DFT results

crystal	symmetry	system	functional	remark	volume [Å³/atom]	experimental value
LiPt3	Pm-3m	-	PET-OMat-S (machine-learned potential)	-	14.5	-
wurtzite ZnSe	-	uniaxial [1-100] strain of -0.75%	HISS	-	22.7	unstrained ZnSe (P63mc): volume 22.39 Å³/atom (diffraction)
IrPt4Ni3	I4/mmm	-	r2SCAN	-	13.5	-
MnRh2Sb	I4/mmm	-	optB88-vdW	-	15.8	-
FePd8Cu2	C2/m	-1% equibiaxial strain in (001)	EAM (force field)	-	13.9	-
EuSe2	I4/mmm	-	r2SCAN	-	24.7	-
D019 Ni3In	-	-	HSEsol	doubtful	12.6	-
MgTe	F-43m	-	PET-MAD-S 1.6 (machine-learned potential)	-	33.7	MgTe (P63mc): volume 33.00 Å³/atom (diffraction)
GeTiO3	P4mm	at 16 GPa	AM05	-	10.8	-
Y3Tl	Pm-3m	-1.5% equibiaxial strain in (111)	SevenNet-0 (machine-learned potential)	-	28.9	-
FeCu2Ga3	P4/mmm	-	r2SCAN	-	12.6	-
Cs6TeSO8F2	F-43m	+1.5% biaxial strain in the (111) plane	PET-OMAD-S (machine-learned potential)	-	24.8	-
LaY2Co2B2P3	I4/mmm	-	PET-OMat-S (machine-learned potential)	-	17.3	-
Mg2SnO4	C2/m	-	LDA	-	11.2	-
CaCoGe	P4/nmm	-	mBEEF	doubtful: it relaxed to a cell whose proportions differ from the given one's by over 8%	20.0	-
Ge2N2O	Cmc21	uniaxial [100] strain of +0.75%	r2SCAN	-	13.9	unstrained Ge2N2O (Cmc21): volume 13.68 Å³/atom (diffraction)
BaNbAs2	P63/mmc	-	r2SCAN	-	24.5	-
double perovskite Ba2MnMoO6	Fm-3m	-	vdW-DF-cx	doubtful	13.0	volume 13.62 Å³/atom (diffraction)
Hf2CoNiSi2Ge2	Pm	Pm configuration, 50% heteroatomic pairs	r2SCAN	-	14.5	-
In2Cu3SnSb3	Cm	+1.5% uniaxial strain along [010]	r2SCAN	-	22.4	-
Sr2UMgO6	Fm-3m	-	r2SCAN	-	13.9	-
N	Immm	at 6 GPa	r2SCAN+D3(BJ)	-	13.2	-
HfTiNbSn	P4mm	-0.8% equibiaxial strain in (001)	r2SCAN	-	19.3	-
CaYSe2	Imma	-	PET-OMat-S (machine-learned potential)	-	24.9	-